WC gives a (0 1 0)-oriented surface of In3PAsSb (Cm, #8) (t_film = 4.4 Å) a conduction band minimum below the vacuum level of 3.44 eV.
HSE06 predicts that a neutral S vacancy (site 1 of 2) in HfS2 (P63mc, #186) (24-atom simulation cell) has a total magnetization of the cell of 0.000 μ_B and a highest spin moment of any atom of 0.035 μ_B.
PET-OMat-S (machine-learned potential) gives ordered PdPtGe0.5Si1.5 (Pm, #6) a VRH shear modulus G of 59.50 GPa, an E_VRH of 157.6 GPa, a highest Γ-point phonon frequency of the simulation cell of 366.8 cm-1 and an energy of mixing ΔE_mix (reference states: Pt4GeSi3 and Pd4GeSi3, both in space group Pm) of -7.015 meV/atom.
LDA gives Nb substituting for Hf (site 1 of 3) in Hf3MoN4 (Pmn21, #31) (8.33% Nb doping) an a of 5.691 Å, a unit-cell edge length b of 5.954 Å, a c lattice constant of 5.140 Å, a doped-site bond distance d_avg, averaged over the 6 nearest neighbours of 2.204 Å and a relative change in volume per atom of -0.614 %.
PBE predicts that ordered Li2Hf0.5Zr0.5O3 (C2, #5) has a volume of 10.3 Å3/atom.
PBE+D3(BJ) predicts that Se substituting for Te in ZrSiTe (P4/nmm) (1 in 16) has a ΔE_sub of -0.78 eV.
In the lab, CdO (Fm-3m) shows a volume of 12.95 Å³/atom (diffraction). PBEsol gives wurtzite CdO (P63mc) a volume of 16.2 Å3/atom.
optB88-vdW predicts that a (0 1 0)-oriented surface of IrPtSi2 (P21/m, #11) (t_film = 7.1 Å) has a work function of 5.11 eV.
PBE gives a (1 0 0)-oriented surface of PtNiSi2 (Pmn21, #31) (t_film = 5.2 Å) (remark: doubtful: it includes the strain energy of another functional's geometry) a surface energy σ of 1.64 J m-2.
HSE06 predicts that a (11-20)-oriented surface of ordered ZnS0.5Se0.5 (P3m1, #156) (t_film = 7.9 Å) has a theoretical bandgap of 3.41 eV.
PBE+D3(BJ) predicts that ordered Cs0.5Rb0.5SrCl3 (Amm2, #38) has a mh* (harmonic average over directions) of 1.793 m_e and an energy of mixing ΔE_mix (reference states: CsSrCl3 and RbSrCl3, both in space group Cmcm) of 0.850 meV/atom.
PBE predicts that a neutral S vacancy in a sheet of WS2 (36-atom simulation cell) has a conduction band minimum below the vacuum level of 4.37 eV.
PET-OMat-S+D3(BJ) (machine-learned potential) gives a (11-20)-oriented surface of ordered ZrPtGe0.5Si0.5 (R3m, #160) (t_film = 6.5 Å) a surface energy σ of 2.30 J m-2.
r2SCAN predicts that a (1 1 0)-oriented surface of Li2PtSb (F-43m, #216) (t_film = 9.0 Å) has a surface energy σ of 0.68 J m-2.
r2SCAN predicts that a (0 1 0)-oriented surface of ordered LiCl0.75Br0.25 (C2/m, #12) (t_film = 5.5 Å) (remark: doubtful: it includes the strain energy of another functional's geometry) has a surface energy σ of 0.41 J m-2.
LDA predicts that a (10-10)-oriented surface of wurtzite AlP (P63mc, #186) (t_film = 16.6 Å) has an IP of 5.82 eV.
rSCAN gives a (1 0 0)-oriented surface of ordered In0.5Ga0.5P (Pmn21, #31) (t_film = 8.0 Å) an IP of 5.60 eV.
r2SCAN predicts that Co substituting for Au in MnFeAuAl (F-43m, #216) (1/8 substitution) (remark: doubtful: it includes the strain energy of another functional's geometry) has a ΔE_sub of 0.19 eV.
LDA gives a (1 0 0)-oriented surface of TiZnTe4 (P2/m, #10) (t_film = 17.7 Å) a work function of 5.25 eV.
PBE predicts that a 2D sheet of ordered ZrTe0.25S0.75Se (remark: doubtful) has an IP of 5.60 eV.
LDA predicts that a 2D sheet of NaBiAsBr (R3m, #160) (2L) (remark: doubtful) has a work function of 3.70 eV.
PET-OMAD-S (machine-learned potential) predicts that the (11-20) surface of WC-type NbN (P-6m2) (4.4 Å film) has a surface energy σ of 2.87 J m-2.
PBE+D3(BJ) predicts that a (11-20)-oriented surface of GeSiCSn (P3m1, #156) (t_film = 5.6 Å) (remark: doubtful: it includes the strain energy of another functional's geometry) has a surface energy σ of 1.16 J m-2.
PET-OMAD-S (machine-learned potential) gives a (1 1 0)-oriented surface of YPtSb (F-43m, #216) (t_film = 9.2 Å) a surface energy σ of 1.28 J m-2.